Simulation summary

At the TASK level, a substitutional zinc impurity at the aluminum site (Zn_Al) (next to 4 As) in Al3As2Sb in Pmn2_1, orthorhombic (8.33% Zn-doped) shows a calculated largest energy gap near the Fermi level of 1.539 eV and a calculated HOMO-LUMO energy gap ΔE_HL of 0.000 eV.
In the lab, LiTaO3 (R3c) shows a = 5.159, c = 13.745 Å (powder XRD). According to r2SCAN meta-GGA, ferroelectric LiTaO3 has a lattice constant a of 5.141 Å and a length of lattice vector c of 13.80 Å.
According to r²SCAN+SOC, BaAu2GeTe4 in I222, orthorhombic has a calculated direct band gap of 0.276 eV.
According to PET-OMat-S (machine-learned potential), the (101) surface of MnAl in I41/amd (9.9 Å film) has a γ_surf of 2.1 J m-2.
According to EAM (force field), the (100) surface of CoPtPdNi in I-4m2 (3.8 Å film) has a γ_surf of 2.1 J m-2.
According to rVV10, a 2D sheet of ZrTeS4 in P2/m, monoclinic (4L) has a VBM depth below vacuum of 6.2 eV.
According to r2SCAN meta-GGA, a (1 1 0)-oriented Pd8AgGa2 surface in C2/m, monoclinic (t_film = 3.8 Å) has an average nearest-neighbour interatomic distance of 2.488 Å, a slab thickness between the outermost nuclei of 2.677 Å and a min. internuclear distance of 2.423 Å.
According to DFT (PBEsol), a substitutional scandium impurity at the nickel site (Sc_Ni) in NiAl2O4 in I4_1/amd, tetragonal (site fraction 1/4) has a substitutional energy of -6.3 eV.
According to r²SCAN+D3(BJ), KOsOCl4 in C2/m, monoclinic has a DOS near E_F (about ±0.2 eV) of 0.541 states/eV per atom and a spin polarisation near the Fermi level of -69.79 %.
At the DFT (PBEsol) level, the (110) surface of LiMgN in F-43m (5.3 Å film) shows a γ_surf of 1.5 J m-2.
At the PET-OMat-S (machine-learned potential) level, TaTiPtAl3 in P6_3mc, hexagonal shows an E_f of -0.6 eV atom⁻¹.
At the AM05 level, MgGa2SnN4 in Pm, monoclinic shows a calculated largest energy gap near the Fermi level of 0.970 eV and a calculated HOMO-LUMO energy gap ΔE_HL of 0.970 eV.
According to r2SCAN meta-GGA, a thin film exposing the (110) face of Cs2In2As2S (ca. 12 Å thick, in the ordered crystal's own setting) has a VBM depth below vacuum of 3.5 eV.
At the HISS+SOC level, a substitutional selenium impurity at the tellurium site (Se_Te) (site 1 of 2) in Cu2ZnSiSTe3 in Cm, monoclinic (site fraction 1/12) shows a calculated largest energy gap near the Fermi level of 1.379 eV and a calculated HOMO-LUMO energy gap ΔE_HL of 1.379 eV.
According to TM, HfTi3C2 in P-3m1, trigonal has a DOS near E_F (about ±0.4 eV) of 0.810 states/eV per atom.
According to HSE06 hybrid DFT, a (1 1 0)-oriented Hf2RuRh surface in P4/mmm, tetragonal (t_film = 9.1 Å) has a calculated electronic band gap of 0.0 eV.
At the HSE06 hybrid DFT level, a (1 1 0)-oriented Ba2MgBi2 surface in Cmc2_1, orthorhombic (t_film = 9.6 Å) shows an EA of 2.1 eV.
At the EAM (force field) level, the (100) surface of MoSi2-type Au2Al in I4/mmm (8.3 Å film) shows a γ_surf of 1.1 J m-2.
At the r2SCAN meta-GGA level, a neutral missing silicon atom (V_Si) (site 1 of 7) in Sn3Si7 in Imm2, orthorhombic (30-atom supercell) shows a mean radial displacement of the defect's first coordination shell (positive outward) of -0.190 Å and a maximum displacement of a host atom from its unrelaxed position of 0.366 Å.
At the DFT-LDA level, the (10-10) surface of KSrSb in P63/mmc (15.0 Å film) shows a work function φ of 3.8 eV.
At the DFT (PBEsol) level, a thin film exposing the (10-10) face of Ag5Al (approximately 9 Å in thickness, {11-20}-oriented with respect to the parent hexagonal axes) (remark: doubtful) shows a DOS near E_F (about ±0.2 eV) of 0.379 states/eV per atom.
According to PET-OMat-S (machine-learned potential), a (11-20)-oriented ZrMo2SiC4 surface in P3m1, trigonal (t_film = 8.5 Å) has a γ_surf of 1.8 J m-2.
At the rVV10 level, NbPo2H in R3m, rhombohedral (remark: without LO-TO splitting) shows a highest Γ-point phonon frequency of 756 cm-1.
According to HSE12s, a (1 0 0)-oriented Ba2CuN2 surface in I4/mmm, tetragonal (t_film = 6.0 Å) has a DOS near E_F (about ±0.2 eV) of 0.416 states/eV per atom.